Simulation summary

Crystal  Symmetry  System  Functional  Remark  Result  observed
NiCuAl5  R3m  -  PBEsol  -  average DOS within approximately ±0.4 eV of the Fermi level 0.386 states/eV per atom  -
P-gold monobromide  -  two-dimensional crystal, 2 layers  PBE+D3  -  m_e* 1.04 m_0  -
rock-salt lead(II) telluride (0 0 1) surface  -  6.4 Å film  vdW-DF-cx  -  calculated band gap 1.18 eV  bulk PbTe (rock salt, Fm-3m): band gap = 0.32 eV (300 K, earlier experiment)
Li2MnF6 (lithium hexafluoromanganate(IV))  P4_2/mnm  neutral fluorine-site vacancy (V_F) (site 2 of 2), 36-atom cell  PBEsol  -  mean radial shift ⟨Δr⟩ of the defect's first neighbours (negative if inward) 0.186 angstrom; maximum host-atom displacement Δr_max 0.300 angstrom  -
GaAlP2  P3m1  -  PET-OMat-S (machine-learned potential)  -  formation enthalpy -0.52 eV/atom  -
CaSn3Te4  Pm-3m  -  PET-MAD-S 1.6 (machine-learned potential)  -  Hill-averaged shear modulus G_H 22.15 GPa; isotropic Young's modulus in the Voigt–Reuss–Hill (VRH) scheme 56.11 GPa; highest zone-center phonon frequency of the computed cell 159.4 cm⁻¹; excess enthalpy over a mechanical mixture of Fm-3m SnTe and Fm-3m CaTe 6.405 meV atom⁻¹; ν_H 0.267; longitudinal wave velocity of the polycrystalline aggregate 3.465 km/s  -
NaAlSi (1 0 0) surface  P4/nmm  8.1 Å film  MACE-MPA-0 (machine-learned potential)  -  surface energy 0.67 J/m2  -
TaNbAsP  Imm2  neutral arsenic-site vacancy (V_As), 36-atom cell, from the pure elements  PBE  doubtful: it includes the strain energy of another functional's geometry  E_f 3.50 eV  -
Al2In2P2AsSb  Pmm2  -  r2SCAN+D3(BJ)-ATM  -  longitudinal wave velocity of the polycrystalline aggregate 5.124 km/s; polycrystalline shear wave velocity 2.841 km/s; elastic Debye temperature θ_D 320.6 K  -
Ti2CoNiSi2  Pmn21  neutral Ni-on-Ti antisite (site 2 of 2), 24-atom cell, from the pure elements  PBEsol  doubtful: it includes the strain energy of another functional's geometry  E_f 1.96 eV  -
In2AlGaAsSb3  Amm2  -  PBEsol  -  bulk modulus B 50 GPa  -
Cs2AgGaCl6  P-3m1  -  HSE06  -  calculated band gap 3.83 eV  -
Ta3NbC3  R3m  -  r²SCAN  -  average DOS within approximately ±0.4 eV of the Fermi level 0.287 states/eV per atom  -
Ta2O5 (tantala)  Pbam  zirconium replacing tantalum (Zr_Ta), 1 in 8  PBE  -  net spin magnetisation per cell 1 Bohr magnetons; maximum site-projected spin moment 0.163 Bohr magnetons  -
scheelite-type strontium molybdate (0 0 1) surface  I4_1/a  9.1 Å film  HSE06@PBE  -  calculated band gap 5.51 eV  -
Al3Sb2As  P3m1  mercury replacing aluminum (Hg_Al) (next to 1 As and 3 Sb), 1 in 12  r2SCAN+rVV10  doubtful: it includes the strain energy of another functional's geometry  energy of substitution 1.39 eV  -